{"formula": "ordered Mg₀.₇₅Zn₀.₂₅Se₀.₂₅Te₀.₇₅", "sg": "Cm", "case": "+0.75% isotropic strain within the (100) plane", "xc": "HSE06 hybrid DFT", "lattice constant a [Å]": 14.62, "lattice constant b [Å]": 4.455, "lattice constant c [Å]": 7.722, "density [g/cm³]": 4.022, "mean distance to the nearest neighbour [Å]": 2.652, "shortest distance from Se to its first shell of neighbours [Å]": 2.535}
{"formula": "Co₂ZnGe₂", "sg": "P3̄m1", "xc": "DFT (PBEsol)", "lowest optical phonon at the zone centre (negative if imaginary) [cm⁻¹]": 135.7, "resistivity from phonons at 300 K (in the basal plane) [μΩ cm]": 15.12, "resistivity from phonons at 300 K (along c) [μΩ cm]": 27.90, "electron-phonon coupling constant λ": 0.332, "electrons' mean free path at 300 K [nm]": 6.905}
{"formula": "3R-WSe₂", "case": "+1% isotropic strain within the (0001) plane", "xc": "DFT-LDA", "volume [Å³ per atom]": 19.8, "expt.": "unstrained WSe2 (P63/mmc): volume 20.26 Å³/atom (diffraction)"}
{"formula": "Zr₈CN", "sg": "Fm3̄m", "xc": "r2SCAN meta-GGA", "density of states within about 0.2 eV of the Fermi level [states/eV per atom]": 0.958}
{"formula": "NiGe₂", "sg": "Fm3̄m", "xc": "HISS", "volume [Å³ per atom]": 14.9}
{"formula": "B₂AsN", "sg": "P4̄m2", "case": "+0.5% isotropic strain within the (001) plane", "xc": "r2SCAN meta-GGA", "volume [Å³ per atom]": 9.6}
{"formula": "ordered Ga₀.₇₅Al₀.₂₅P₀.₂₅As₀.₇₅", "sg": "Pmm2", "case": "+1.5% (001) biaxial strain, out-of-plane dimension fixed", "xc": "r2SCAN meta-GGA", "mean distance to the nearest neighbour [Å]": 2.437, "shortest distance from Al to its first shell of neighbours [Å]": 2.415, "longest distance from Al to its first shell of neighbours [Å]": 2.474}
{"formula": "CSi₃", "sg": "C2/m", "xc": "GFN1-xTB (tight binding)", "lowest optical phonon at the zone centre (negative if imaginary) [cm⁻¹]": 93.62}
{"formula": "HfZr₂VN₄", "sg": "P3m1", "xc": "DFT (PBEsol)", "formation energy [eV per atom]": -1.59}
{"formula": "MnCo2Al", "sg": "Fm-3m", "case": "+2.4% biaxial strain in the (111) plane", "xc": "DFT (PBEsol)", "remark": "without LO-TO splitting", "highest zone-center phonon frequency [cm⁻¹]": 362}
{"formula": "NiTiAl₂", "sg": "P3m1", "xc": "HSE06 hybrid DFT", "lowest optical phonon at the zone centre (negative if imaginary) [cm⁻¹]": 71.18}
{"formula": "RhCu₂Al", "sg": "P4mm", "xc": "optB88-vdW", "volume [Å³ per atom]": 12.9}
{"formula": "Ni4GaAs3", "sg": "P-6m2", "xc": "r2SCAN meta-GGA", "formation energy [eV per atom]": -0.31}
{"formula": "Hf₂SnS₃Se₃", "sg": "P3m1", "case": "+3% isotropic strain within the (0001) plane", "xc": "BEEF-vdW", "energy relative to the unstrained cell [meV/atom]": 17.75, "mean in-plane stress, positive in tension [GPa]": 3.474}
{"formula": "ordered In₀.₅Ga₀.₂₅Al₀.₂₅P", "sg": "I4̄", "xc": "r2SCAN+SOC", "formation energy [eV per atom]": -0.50}
{"formula": "ZrSi₂C₃", "sg": "Imm2", "xc": "DFT (PBEsol)", "highest zone-centre vibration of the computed cell [cm⁻¹]": 789.4}
{"formula": "In4As3P", "sg": "Cm", "xc": "DFT-LDA", "formation energy [eV per atom]": -0.20}
{"formula": "Al6MoWCo4", "sg": "I4/mmm", "case": "on the lattice of Ti6MoWCo4", "xc": "PET-OMat-S (machine-learned potential)", "lowest optical phonon at the zone centre (negative if imaginary) [cm⁻¹]": -131.8}
{"formula": "CsSn₄Bi₃", "sg": "P4/mmm", "xc": "TASK", "calculated band gap [eV]": 0.00}
{"formula": "Zr₄GaO₂S", "sg": "P6̄m2", "xc": "DFT (PBEsol)", "elastic constant C33 [GPa]": 253.7, "elastic constant C44 [GPa]": 112.2, "Poisson's ratio (Hill average)": 0.292, "longitudinal speed of sound in a polycrystal [km/s]": 6.280, "transverse speed of sound in a polycrystal [km/s]": 3.406, "elastic Debye temperature [K]": 460.1}
{"formula": "CuTi₂As₃", "sg": "P4̄m2", "xc": "OFR2", "volume [Å³ per atom]": 15.9}
{"formula": "FeCo₂PdN", "sg": "P4/mmm", "xc": "TM", "net magnetic moment [μB per atom]": 1.26}
{"formula": "CsInO₂", "sg": "R3̄m", "xc": "PBEsol+D3", "bulk modulus [GPa]": 93}
{"formula": "Fe₂CoNi₃", "sg": "P2/m", "case": "at the lattice parameters of Fe₂CoPt₃", "xc": "HSE12s", "calculated band gap [eV]": 0.00}